Calculated properties

PET-OMat-S (machine-learned potential) gives a free-standing 2D crystal of Ce$_2$TeI$_2$ in R$\bar{3}$m (thickness 1 layer) (remark: doubtful: it includes the strain energy of another functional's geometry) a formation energy of -1.4 eV per atom.
LDA gives the (010) surface of Al5InN6 in C2/m (13.3 Å film) an electron affinity of 4.2 eV.
PBEsol predicts that neutral Ni on the Hf site ($\mathrm{Ni_{Hf}}$) in HfNi$_4$As$_2$ in P4$_2$/mnm (28 atoms per supercell, pure elements as reference) has a formation energy of 2.5 eV.
rev-vdW-DF2 predicts that Sc2Ge2Se5 in P-3m1 has a lattice constant a of 3.913 Å, a lattice constant c of 15.92 Å, a density of 4.955 g/cm³, a mean distance to the nearest neighbour of 2.718 Å and a mean spacing of the layers of 15.92 Å.
HSE06@PBE predicts that the (0001) surface of corundum-type In2O3 in R-3c (7.3 Å film) has a calculated smallest direct gap of 2.992 eV. In experiments on bulk In2O3 (cubic bixbyite, Ia-3), the optical gap is 3.75 eV.
LDA gives a free-standing 2D crystal of As$_2$Se$_3$ a calculated widest gap near the Fermi level of 0.765 eV and a calculated gap between filled and empty levels of 0.765 eV.
HSE06@PBE predicts that the (0001) surface of SnO$_2$ in P3$_1$21 (8.3-Å-thick slab) has a calculated smallest direct gap of 3.427 eV. Experiment gives bulk SnO2 (tetragonal, P42/mnm) a band gap of 3.6 eV.
PBE predicts that FeB-type HfSi in Pnma has a density of states within about 0.2 eV of the Fermi level of 0.224 states/eV per atom.
PBEsol predicts that GaAlSe$_3$ in Cm has a mean electron effective mass of 0.18 electron masses.
PBEsol gives the (0 1 0) surface of oP10-FeB$_4$ (5.3-Å-thick slab) (remark: doubtful) a work function of 5.9 eV.
rSCAN gives a substitutional Ta impurity at the W site ($\mathrm{Ta_{W}}$) in WAl$_4$ in I4/m (site fraction 1/5) a density of states within about 0.4 eV of the Fermi level of 0.428 states/eV per atom.
PBEsol predicts that the (10-11) surface of Ge3Si in R-3m (10.3 Å film, hydrogen-capped) has an electron affinity of 3.7 eV.
WC predicts that the (0001) surface of A-type Y2O3 in P-3m1 (17.7 Å film) has an ionization potential of 6.3 eV.
r²SCAN gives the (11-20) surface of wurtzite InSb in P63mc (4.6 Å film) a surface energy of 0.4 J/m².
PBEsol gives a substitutional Cd impurity at the Ag site ($\mathrm{Cd_{Ag}}$) in SrAgAs in P6$_3$/mmc (25% Cd doping) a lattice constant a of 4.554 Å, a lattice constant c of 8.241 Å, a mean distance from the doped site to its 3 nearest neighbours of 2.629 Å and a change in volume per atom of 2.214 %.
r²SCAN gives the (10$\bar{1}$0) surface of 2H-InAs (14.9-Å-thick slab) a calculated band gap of 0.7 eV. Experimentally, InAs (wurtzite, P63mc) has a band gap of 0.48 eV (nanostructure, 10 K, polarized photocurrent spectroscopy).